First-principles data

MACE-MPA-0 (machine-learned potential) gives IrCd2 (Fm-3m, No. 225) a lowest zone-centre optic mode frequency (negative when imaginary) of 119.6 cm^-1.
r²SCAN predicts that Ba2N2F (C2/c) (+2% biaxial strain in the (001) plane, other dimensions held) has a theoretical electronic band gap of 0.0 eV.
PET-MAD-S 1.6+D3(BJ) (machine-learned potential) gives Ca3MgPAsI2 (Pm) a Voigt–Reuss–Hill shear modulus of 20.69 GPa, a Young's modulus E in the Hill approximation of 51.39 GPa, an ω_max(Γ) of the simulation cell of 311.3 cm^-1, an alloy formation enthalpy from the P2/m parent compounds Ca4PAsI2 and Mg4PAsI2 of -23.08 meV/atom, a Poisson's ratio from the Hill-averaged bulk and shear moduli of 0.242 and a speed of sound (longitudinal, polycrystalline) of 4.082 km s⁻¹.
r²SCAN predicts that Ba2ScO3Cl (P4/nmm) has an E_f of -3.3 eV/atom.
PBEsol gives Li2BiSbS4 (P2/m, No. 10) a hole effective mass (harmonic mean over directions) of 0.952 m_0, a Voigt–Reuss–Hill shear modulus of 28.69 GPa, a Young's modulus E in the Hill approximation of 71.85 GPa, a Poisson's ratio from the Hill-averaged bulk and shear moduli of 0.252 and a speed of sound (longitudinal, polycrystalline) of 4.229 km s⁻¹.
PET-MAD-S 1.6 (machine-learned potential) gives La7In (Fm-3m, No. 225) ([110] axis strained uniaxially by +1.5%) (remark: doubtful: this method may have relaxed the cell to another structure than the given one) a lowest zone-centre optic mode frequency (negative when imaginary) of -31.67 cm^-1.
GFN1-xTB (tight binding) predicts that α-gallium oxide (R-3c, No. 167) (uniaxially strained by +4.5% along [1-100], zero transverse strain) has an energy relative to the unstrained structure of 11.77 meV/atom and an axial stress under uniaxial loading (tensile positive) of 6.761 GPa.
PBEsol gives RbAgPbF6 (P312, No. 149) a lowest zone-centre optic mode frequency (negative when imaginary) of 34.11 cm^-1.
PBEsol gives InMnGaF6 (P312, No. 149) ((0001) plane strained biaxially by +3%, remaining dimensions unchanged) a largest local spin magnetic moment μ_spin of 4.389 μB, an energy relative to the unstrained structure of 10.92 meV/atom and an average in-plane stress (tensile positive) of 3.389 GPa.
SCAN gives MgSc3Ir2 (P4/mmm, No. 123) a volume of 19 Å³ per atom.
PBEsol predicts that Ba2GaNbO6 (Fm-3m, No. 225) (biaxially strained by +3% in the (111) plane) has a static dielectric constant of 51.
rVV10 predicts that FeC2N2S2 (C2/m, No. 12) (uniaxially strained by +1.5% along [100], zero transverse strain) (remark: not the ground state) has a net spin moment of 0.6 Bohr magnetons per atom.
r²SCAN+D3(BJ) predicts that Y2GeBr2 (R-3m, No. 166) has a lowest zone-centre optic mode frequency (negative when imaginary) of 76.42 cm^-1.
BEEF-vdW predicts that CrMoCo8 (P4/m, No. 83) (remark: doubtful) has an E_f of 0.1 eV/atom.
TPSS predicts that Heusler TiPd2Sn has an E_f of -0.6 eV/atom.
PET-OMat-S (machine-learned potential) gives Pb5S4Te (R-3m, No. 166) (remark: without LO-TO splitting) a maximum zone-center phonon frequency (no LO-TO splitting) of 220 cm^-1.
evGW0@r²SCAN predicts that stannite-type Cu2HgSiTe4 ([100] axis strained uniaxially by +0.8%) has a theoretical lowest direct bandgap of 0.487 eV.
HSE06 predicts that Sc4HfTaCo6 (I4/mmm, No. 139) has a theoretical electronic band gap of 0.0 eV.
PBEsol gives TiSi3C4 (P-4m2, No. 115) (pressurized to 8 GPa) a volume of 11 Å³ per atom.
r²SCAN predicts that Ga3AlN3As (P3m1, No. 156) (+2.4% shear deformation between [1-100] and [11-20]) has a lowest zone-centre optic mode frequency (negative when imaginary) of 62.74 cm^-1.
r²SCAN gives CsK3Zn2Se4 (Cm, No. 8) a static dielectric constant of 9.
WC predicts that ScRuCoIn (F-43m) has an electronic density of states near the Fermi level (within about 0.2 eV) of 1.183 states/eV per atom and a Fermi velocity averaged over the Fermi surface of 2.417 10⁵ m/s.
r²SCAN-L predicts that FeNi2Ag (R-3m, No. 166) has a net spin moment of 1.0 Bohr magnetons per atom.
AM05+SOC predicts that SrRhCl6 (R-3m, No. 166) has an electronic density of states near the Fermi level (within about 0.2 eV) of 0.764 states/eV per atom, a largest local spin magnetic moment μ_spin of 0.536 μB and a largest absolute orbital contribution to an atom's magnetic moment of 0.191 μB.
HSE06 gives CoAg7 (Fmmm, No. 69) a volume of 17 Å³ per atom.
SCAN predicts that ZrAgIn (F-43m, No. 216) has an E_f of -0.3 eV/atom.
LDA gives Y2C3N6 (C2/m, No. 12) (remark: doubtful: it includes the strain energy of another functional's geometry) an E_f of -1.0 eV/atom.
r²SCAN gives Zn5S4Te (I-4m2, No. 119) a volume of 21 Å³ per atom.
AM05 gives K4OI2 (I4/mmm, No. 139) an E_f of -1.5 eV/atom.
HSE06 predicts that CaMn2P2 (P-3m1, No. 164) ([0001] axis strained uniaxially by +0.75%) has a net spin moment of 2.0 Bohr magnetons per atom.
r²SCAN+rVV10 gives L12 NbRh3 (biaxially strained by -1.5% in the (110) plane) an electronic density of states near the Fermi level (within about 0.2 eV) of 0.508 states/eV per atom and a Fermi velocity averaged over the Fermi surface of 5.631 10⁵ m/s.
rVV10 predicts that gray arsenic (R-3m, No. 166) ([11-20] axis strained uniaxially by -1%) has a volume of 24 Å³ per atom. In experiments on unstrained As (R-3m), the volume is 21.33 Å³/atom (78 K, diffraction).